| Crystal | Space group | System | Functional | Result | experimental value |
|---|---|---|---|---|---|
| Mg₁₃Zn₅Te₆O₃₆ | P1 | - | r2SCAN | calculated minimum direct band gap 3.32 eV | - |
| Sr₂PI | R-3m | - | HSE06 | calculated minimum direct band gap 2.38 eV | - |
| KCaBr₃ (potassium calcium bromide) | Cmcm | - | HSE06 | calculated minimum direct band gap 5.79 eV | - |
| RbCl3 | Pnma | - | HSE06 | calculated minimum direct band gap 4.27 eV; density 2.47 g/cm³ | - |
| YBi2O4Cl | P4/mmm | - | HSE06 | calculated minimum direct band gap 2.79 eV | - |
| Ag₃Pt₂(CN)₇ | P1 | spin-restricted | r2SCAN | calculated minimum direct band gap 3.01 eV | - |
| AcP | Fm-3m | - | HSE06 | calculated minimum direct band gap 0.72 eV | - |
| LiAlCl₄ (lithium tetrachloroaluminate) | I-4 | - | r2SCAN+rVV10 | calculated minimum direct band gap 6.55 eV | - |
| ThOS (thorium oxysulfide) | P4/nmm | - | HSE06 | calculated minimum direct band gap 2.05 eV | optical gap = 2.22 eV (at an unstated temperature, by optical absorption, on a single crystal) |
| half-Heusler VRuSb | - | - | r2SCAN | calculated minimum direct band gap 1.25 eV | - |
| CuScSeS | C2/m | - | HSE06 | calculated minimum direct band gap 1.77 eV | - |
| cubic perovskite CsHgCl₃ | - | - | HSE06 | calculated minimum direct band gap 1.92 eV | - |
| Li₂ZnZrO₄ | Imm2 | - | r2SCAN | calculated minimum direct band gap 4.02 eV | - |
| Ga₂GeTe | I-42d | - | HSE06 | calculated minimum direct band gap 1.12 eV | - |
| Li₂B₄O₇ (lithium tetraborate) | I4₁cd | - | HSE06 | calculated minimum direct band gap 7.83 eV | optical gap = 7.3 eV (absorption edge) |
| Li11Ta3O9F4 | Cm | - | HSE06 | calculated minimum direct band gap 2.72 eV | - |
| Sb₂S₃ (antimony trisulfide) | P2₁/m | - | HSE06 | calculated minimum direct band gap 1.59 eV | Sb2S3 (Pnma): smallest direct gap = 1.72 eV (single crystal, optical absorption) |
| Tl₃PO₄ (thallium(I) phosphate) | P6₃ | - | HSE06 | calculated minimum direct band gap 3.76 eV; density 6.76 g/cm³; energy above the convex hull of competing phases -200 meV atom⁻¹ | - |
| WB2O6 | C2 | - | HSE06 | calculated minimum direct band gap 4.13 eV; calculated fundamental gap including spin–orbit effects 3.94 eV | - |
| RbVB2O6 | P21/c | - | HSE06 | calculated minimum direct band gap 5.10 eV | - |
| CeThRh₂Sb₂ | P-4m2 | - | HSE06 | calculated minimum direct band gap 1.02 eV | - |
| Pb₂GeCl₆ | P2₁/c | - | HSE06 | calculated minimum direct band gap 4.52 eV | - |
| CsKSnClF₃ | P2₁/m | - | HSE06 | calculated minimum direct band gap 4.77 eV | - |
| LiAsF₆ (lithium hexafluoroarsenate) | Fm-3m | - | r2SCAN | calculated minimum direct band gap 6.25 eV | - |